- InAlPAs (No. 156), -1% isotropic strain within the (0001) plane: SevenNet-0+D3(BJ) (machine-learned potential) volume 23.7 Å³ per atom
- 2H-tungsten diselenide, +1% isotropic strain within the (0001) plane: DFT (LDA) volume 19.8 Å³ per atom; vs measured: unstrained WSe2 (P63/mmc): volume = 20.26 Å³/atom (diffraction)
- delafossite copper indium oxide, (11$\bar{2}$0)-plane biaxial strain: +2.25%, cell clamped out of plane: HSEsol calculated smallest direct gap 2.251 eV
- GaB3As2Sb2 (P3m1): PBE+D3(BJ) density of states within about 0.2 eV of the Fermi level 0.056 states/eV per atom
- In$_{2}$GaP$_{2}$As (No. 44), -0.75% isotropic strain within the (001) plane: PBE+D3 calculated smallest direct gap 0.222 eV
- HfZrSe4, sheet, +1.5% uniaxial strain along a shortest lattice vector: DFT-PBEsol (remark: doubtful) electron effective mass 0.29 electron masses
- ScAl$_{2}$N$_{3}$ (No. 186), [1$\bar{1}$00]–[11$\bar{2}$0] shear strain: +3.38%: HSEsol calculated smallest direct gap 4.485 eV
- Ag$_{2}$LiScCl$_{6}$ (No. 225), at 4.5 gigapascals: DFT-PBE hole mass (harmonic mean over directions) 1.262 m_e
- Ti$_{4}$Co$_{7}$Al$_{6}$ (No. 229): DFT-PBE density of states within about 0.4 eV of the Fermi level 0.962 states/eV per atom, largest spin moment on one atom 0.467 μB
- CaZnGeSb$_{2}$ (No. 187): DFT-PBEsol formation energy -0.23 eV per atom
- Al$_{5}$B$_{2}$P$_{7}$ (No. 160): PET-OMAD-S (machine-learned potential) (remark: without LO-TO splitting) highest zone-center phonon 703 cm⁻¹
- B$_{4}$N$_{3}$P (No. 8), (001)-plane biaxial strain: +1.5%, cell clamped out of plane: DFT-PBEsol electron effective mass 0.44 electron masses